DFT results

[r²SCAN+rVV10] UAsTe (No. 139): V/N = 25.4 Å³ per atom [measured: volume = 24.74 Å³/atom (diffraction)]
[DFT-r2SCAN] MnFeCoRh (F-43m): net magnetic moment μ = 2.26 μB/atom
[r²SCAN+rVV10] KAgPtBr6 (R3): net magnetic moment μ = 0.00 μB/atom
[r²SCAN+U] RbAgMnO3 (No. 11): net magnetic moment μ = 0.00 μB/atom
[r²SCAN+rVV10] CsTiBr3 (P63/mmc): V/N = 31.3 Å³ per atom [measured: volume = 32.27 Å³/atom (diffraction)]
[DFT-r2SCAN] Re2FeB (Cmcm): ρ_calc = 15.63 g/cc, energy relative to the most stable decomposition products = 77 meV per atom, cohesive energy = 6.62 eV/atom, DOS(E_F) = 0.39 per eV per atom
[r²SCAN+U] Ac2NiMnO6 (No. 139): calculated VBM–CBM gap = 1.50 eV
[DFT-r2SCAN] KSrNbTcO6 (No. 129): calculated VBM–CBM gap = 0.43 eV
[DFT-r2SCAN] Cu11S8 (R3m), no spin: V/N = 15.9 Å³ per atom
[DFT-HSE06] Lu2O2Se (P63/mmc): calculated direct band gap = 2.98 eV
[DFT-r2SCAN] LaB3O6 (No. 4): formation energy from the elements = -2.97 eV/atom
[DFT-r2SCAN] murdochite-type Mg6MnO8: V/N = 9.8 Å³ per atom
[DFT-HSE06] K3TaSnAs4 (No. 4): calculated VBM–CBM gap = 1.35 eV
[DFT-r2SCAN] Li2TiO3 (C2/c): ρ_calc = 3.54 g/cc, cohesive energy = 5.59 eV/atom [measured: Li2TiO3 (β, C2/c): density = 3.413 g/cm³ (ceramic, biphasic sample, nominal 20 mol% Li2TiO3 in Li4SiO4, XRD Rietveld refinement)]
[r²SCAN+U] LiMgVF7 (No. 5) (remark: the magnetic order is undecided): net magnetic moment μ = 0.10 μB/atom
[DFT-r2SCAN] ThOs2Sn (No. 225): V/N = 19.8 Å³ per atom
[DFT-r2SCAN] Na3Mn2NiP3 (No. 59): net magnetic moment μ = 0.00 μB/atom
[DFT-r2SCAN] KB3F9(BF4) (No. 146): V/N = 13.8 Å³ per atom
[DFT-r2SCAN] Ba2IrH5 (No. 9): net magnetic moment μ = 0.00 μB/atom
[DFT-HSE06] Li5AsS4Br2 (No. 38): calculated direct band gap = 3.36 eV, ρ_calc = 2.69 g/cc, energy relative to the most stable decomposition products = 30 meV per atom
[r²SCAN+rVV10] MnOCl2 (Immm): E(lowest non-FM order) − E(FM) = -235 meV per magnetic atom
[DFT-r2SCAN] Sr2MgMn3Sb4 (C2): maximum on-site magnetic moment = 4.32 Bohr magnetons, J_s = 0.00 T, E(lowest non-FM order) − E(FM) = -184 meV per magnetic atom
[DFT-r2SCAN] Ca2MgNi2 (No. 127): formation energy from the elements = -0.02 eV/atom
[r²SCAN+rVV10] CuZn(OH)2F2 (No. 43): net magnetic moment μ = 0.00 μB/atom